DFT results

Hf6SnC (R-3, no. 148) by r²SCAN => atomic volume 20.0 Å³ per atom
PbSiO3 (Pm-3m, no. 221) by CAM-B3LYP => atomic volume 10.2 Å³ per atom; vs experiment: PbSiO3 (P2/c): volume = 14.79 Å³/atom (diffraction)
SrPbZr3O8 (Cm, no. 8) by r²SCAN => atomic volume 15.6 Å³ per atom
Ba2Sr2Zn (I4/mmm, no. 139) by PBEsol => atomic volume 44.9 Å³ per atom